Calculated properties

zinc-blende mercury(II) telluride, +2% strain applied along the [111] axis | r2SCAN meta-GGA (remark: without LO-TO splitting) | highest Γ-point phonon frequency: 99 cm-1 [observed: HgTe (zinc blende, F-43m): highest zone-centre phonon = 116 cm⁻¹ (film, 1.5 K, resonant Raman scattering)]
ZrRuAl2 (F-43m, No. 216) | r2SCAN meta-GGA | K_0: 160 GPa
MgHgS2 (C2/m, No. 12) | SG4 | K_0: 33 GPa
RbK3Tl2I6 (C2, No. 5) | SOGGA (remark: doubtful) | electron band mass: 0.39 m_e
La3SbBiAs (C2/c, No. 15), at 1.5 GPa | GAM | electronic DOS in a window of about ±0.4 eV centered on the Fermi energy: 0.342 states/eV per atom
zinc-blende beryllium monosulfide (F-43m, No. 216) | TASK | computed bandgap energy: 4.4 eV [observed: band gap = 5.5 eV]
Zn4S2SeTe (P-4m2, No. 115) | DD-r2SCANH+SOC | computed E_g (direct): 2.320 eV
Ta2GeSi3 (Cm) | MACE-MPA-0 (machine-learned potential) | ΔH_f: -0.3 eV per atom
Ga2Al3P4As (Imm2, No. 44), ε_biax = -2.4% in the (010) plane | HISS | computed E_g (direct): 2.244 eV
Nb4CN2 (I-4m2, No. 119) | r2SCAN meta-GGA | average volume per atom: 12 Å^3/atom
elemental sulfur (S) (Cmme, No. 67), at 2 GPa | HSE06+D3 | maximum first-shell bond length around sulfur: 1.857 angstrom | ΔV/V: -15.22 %
IrCu3 (P-6m2) | HSE06 hybrid DFT | ΔH_f: 0.1 eV per atom
Al3BN3Sb (P3m1, No. 156) | r2SCAN meta-GGA | electronic DOS in a window of about ±0.2 eV centered on the Fermi energy: 0.120 states/eV per atom
IrGe (Pnma, No. 62) | DFT (PBEsol) | average volume per atom: 15 Å^3/atom [observed: volume = 15.37 Å³/atom (diffraction)]
ZnInGaSe4 (I-4) | RS-DDH | computed bandgap energy: 2.0 eV
LaMg6Al2 (P4/mmm) | PET-OMat-S (machine-learned potential) (remark: without LO-TO splitting) | highest Γ-point phonon frequency: 360 cm-1
MgCdVO4 (Cm, No. 8) | r2SCAN meta-GGA (remark: doubtful: the cell and its end members may not have kept one structure) | enthalpy of mixing ΔH_mix from the C2/m end members Mg2VO4 and Cd2VO4: 11.70 meV/atom
Cd4PbS4Se (R3m, No. 160), at the lattice parameters of Cd4HgS4Se | r2SCAN0+SOC | computed E_g (direct): 2.884 eV
KTlInTaSe4 (I222, No. 23) | DFT (PBEsol) | min. optical phonon freq. at Γ (imag. as negative): 22.83 cm-1 | average high-frequency dielectric constant: 7.569 | directionally averaged long-wavelength refractive index: 2.751
AgTlSe (Pnma, No. 62), ε_biax = -2.4% in the (010) plane | DFT (PBEsol) (remark: without LO-TO splitting) | highest Γ-point phonon frequency: 166 cm-1
CrB3 (R-3m), on the lattice of WB3 | DFT-LDA (remark: doubtful: the average over energy may be far from the value at the Fermi level itself, and can even change the other way) | electronic DOS in a window of about ±0.2 eV centered on the Fermi energy: 0.393 states/eV per atom
Ag2CuAl (Pmmm, No. 47) | LAK (remark: doubtful: it relaxed to a cell whose proportions differ from the given one's by over 8%) | computed bandgap energy: 0.0 eV
Mg2Y3Zn (P-3m1) | PET-OMAD-S (machine-learned potential) | average volume per atom: 25 Å^3/atom
RbSc2Cl7 (Cmmm, No. 65), ε_biax = -1.5% in the (001) plane | r2SCAN+D3(BJ) | min. optical phonon freq. at Γ (imag. as negative): 30.59 cm-1 | average high-frequency dielectric constant: 3.517 | directionally averaged long-wavelength refractive index: 1.875
ScAuPtZn (F-43m, No. 216) | HSE06 hybrid DFT | elastic stiffness c44: 48.63 GPa | Poisson's ratio (Voigt–Reuss–Hill average): 0.404
Ca2RhNiZn (Imm2), at 3 GPa | r2SCAN meta-GGA | electronic DOS in a window of about ±0.2 eV centered on the Fermi energy: 0.406 states/eV per atom
Sc2GaC (P63/mmc) | r2SCAN meta-GGA | ΔH_f: -0.7 eV per atom
orthorhombic OsB2 (Pmmn), +1% biaxial strain in the (001) plane | rMS-RPBEl | electronic DOS in a window of about ±0.2 eV centered on the Fermi energy: 0.202 states/eV per atom | energy relative to the unstrained structure: 3.780 meV/atom | direction-averaged in-plane stress σ_ip (positive for tension): 6.587 GPa
Y4NS3 (Cmmm, No. 65) | MS-B86bl | electronic DOS in a window of about ±0.2 eV centered on the Fermi energy: 0.322 states/eV per atom
Cu2CdSnSTe3 (Cm, No. 8), at 1.5 GPa | r2SCAN meta-GGA | maximum first-shell bond length around copper: 2.269 angstrom | ΔV/V: -2.609 %
HgZn4STe4 (R3m, No. 160), -0.5% strain applied along the [1-100] axis | PET-MAD-S 1.6 (machine-learned potential) | energy relative to the unstrained structure: 0.071 meV/atom | axial stress under uniaxial loading (tensile positive): -0.232 GPa
LuScIn4S8 (C2/m) | r2SCAN meta-GGA | average volume per atom: 24 Å^3/atom